Computed values

Ge5Si7 [P3m1] by PBEsol => atomic volume 21.2 Å^3/atom
Li2AgBi [F-43m, #216], +0.5% uniaxial deformation along [001] by PBEsol => atomic volume 19.0 Å^3/atom; vs observed: unstrained Li2AgBi (F-43m): volume 19.10 Å³/atom (diffraction)
pyrochlore La2Ti2O7 [Fd-3m, #227], +0.5% uniaxial deformation along [110] by CHGNet 0.3.0 (machine-learned potential) => atomic volume 13.1 Å^3/atom; vs observed: unstrained La2Ti2O7 (P21): volume 12.65 Å³/atom (diffraction)
Ge2ZrSnO6 [R3m] by LAK => atomic volume 14.3 Å^3/atom
Mg4AsCl5 [P-62m, #189] by PBEsol => atomic volume 24.9 Å^3/atom
Au2CuSn3 [P-3m1, #164] by r²SCAN => atomic volume 21.5 Å^3/atom
Y3AlAs4 [P3m1], at 8 GPa by SCAN (remark: doubtful: the cell's symmetry or starting geometry may have kept it from a lower structure) => atomic volume 25.5 Å^3/atom
Cs2LiInCl6 [R-3m, #166], under biaxial strain of +0.8% in the (0001) plane by PET-OMAD-S+D3(BJ) (machine-learned potential) => atomic volume 26.1 Å^3/atom; vs observed: unstrained Cs2LiInCl6 (R-3m): volume 28.02 Å³/atom (diffraction)
Ge5Si3 [Pmm2], +0.75% uniaxial strain along [100] by GFN1-xTB (tight binding) => atomic volume 23.5 Å^3/atom
ordered W0.75Mo0.25Se2 [Pmm2, #25], +2.4% uniaxial deformation along [010] by PET-OMat-S+D3(BJ) (machine-learned potential) => atomic volume 20.4 Å^3/atom
Mg4SnSiO8 [F-43m, #216], under biaxial strain of -0.8% in the (001) plane by PBEsol => atomic volume 10.3 Å^3/atom
GaAl3Sb4 [Pmm2] by LDA => atomic volume 27.2 Å^3/atom
Nb3MoN4 [Pmm2] by PBEsol => atomic volume 10.4 Å^3/atom
RuO4 [C2/c, #15] by vdW-DF-C09 => atomic volume 14.0 Å^3/atom
MgAl2SnO6 [R32, #155] by SCAN => atomic volume 9.4 Å^3/atom
Pb3NAs [Pnma] by PBEsol => atomic volume 23.4 Å^3/atom
V2H [I41/amd] by MACE-MPA-0 (machine-learned potential) => atomic volume 9.8 Å^3/atom
Fe4Ta2O9 [P-3c1, #165], under biaxial strain of +0.75% in the (0001) plane by MACE-MPA-0 (machine-learned potential) => atomic volume 11.9 Å^3/atom
ZnTe [R3m, #160] by LDA => atomic volume 27.8 Å^3/atom; vs observed: ZnTe (F-43m): volume 28.22 Å³/atom (diffraction)
ordered Sn0.5Si0.5C [I-42d, #122] by PET-MAD-S 1.6 (machine-learned potential) => atomic volume 13.0 Å^3/atom
GaAlO3 [R-3c, #167], under 2.5 GPa pressure by PET-OMAD-S (machine-learned potential) => atomic volume 9.1 Å^3/atom
Mo2WSe9 [P-3m1, #164] by PET-MAD-S 1.6 (machine-learned potential) => atomic volume 29.3 Å^3/atom
CaZn5 [P6/mmm, #191] by CHGNet 0.3.0 (machine-learned potential) => atomic volume 17.9 Å^3/atom
Na3BN2 [P2_1/c, #14], under biaxial strain of -0.8% in the (100) plane by PBEsol => atomic volume 13.5 Å^3/atom; vs observed: unstrained Na3BN2 (P21/c): volume 13.87 Å³/atom (diffraction)